Simulation summary

crystal & space group & system & theory & remark & result & experiment \\
\hline
Ni2 Se2 Tl1 & I4/mmm & - & PBEsol & - & volume 19.1 Å³/atom & volume 20.28 Å³/atom (diffraction) \\
wurtzite indium monoantimonide & P6$_3$mc & - & r2SCAN+D3(BJ) & doubtful: it includes the strain energy of another functional's geometry & formation energy -0.21 eV/atom & InSb (cubic, F-43m): formation enthalpy -30.5 kJ/mol (298 K) \\
C2H12Ga2N2 & P21/c & at 4 GPa & HSE06+D3(BJ) & - & volume 7.7 Å³/atom & - \\
Cr2 Ga1 Na1 O8 & C2/m & +3.6% (100) biaxial strain & PBEsol & doubtful & hole mass (harmonic mean over directions) 2.103 m_e & - \\
Cd1 Cu2 Ge1 S3 Te1 & Cm & - & r2SCAN0 & - & computed band gap 2.15 eV & - \\
Ge1 O8 Pb2 Zn2 & C2/m & - & mBJ & - & computed band gap 1.88 eV & - \\
YCuTe2 & P-3m1 & - & PET-OMat-S+D3(BJ) (machine-learned potential) & - & elastic constant C44 32.07 GPa; Poisson's ratio (Hill average) 0.299; longitudinal speed of sound in a polycrystal 3.860 km/s; transverse speed of sound in a polycrystal 2.067 km/s; elastic Debye temperature 235.9 K & - \\
nickel monoaluminide & P2$_1$3 & - & HISS+SOC & - & density of states within about 0.2 eV of the Fermi level 0.239 states/eV per atom & - \\
Hf1 Ir1 O6 Sr2 & C2/m & - & r2SCAN+D3(BJ) & - & density of states within about 0.2 eV of the Fermi level 0.347 states/eV per atom; spin polarisation near the Fermi level -90.99 %; largest spin moment on one atom 0.519 μB & - \\
CdHfF6 & P4/mmm & -2.25% biaxial strain in the (001) plane, other dimensions held & r2SCAN & - & energy relative to the unstrained cell 17.14 meV/atom; mean in-plane stress, positive in tension -6.082 GPa & - \\
Ag2 Sr1 & P6/mmm & - & PET-OMat-S (machine-learned potential) & - & elastic constant C44 18.04 GPa; Poisson's ratio (Hill average) 0.314; longitudinal speed of sound in a polycrystal 3.047 km/s; transverse speed of sound in a polycrystal 1.587 km/s; elastic Debye temperature 175.4 K & - \\
Al8 Cu3 Nb1 & C222 & under an applied pressure of 12 GPa & HSE06 & - & computed band gap 0.00 eV & - \\
Al1 Cl1 S1 & R3m & +1.6% strain along [11-20], no Poisson relaxation & DD-r2SCANH & - & computed smallest direct gap 6.364 eV; median energy of the optical transitions 10.66 eV & - \\
Bi1 F5 N2 & Immm & +3% (100) biaxial strain & GW (G₀W₀@r2SCAN) & - & computed band gap 6.75 eV & - \\
Hf1 O6 Pt1 Sr2 & Fm-3m & under an applied pressure of 10 GPa & WC & - & volume 12.3 Å³/atom & - \\
ordered W$_{0.5}$Mo$_{0.5}$Se$_{0.25}$Te$_{1.75}$ & P3m1 & +2% strain along [1-100], no Poisson relaxation & HSE06 & - & computed band gap 0.62 eV & - \\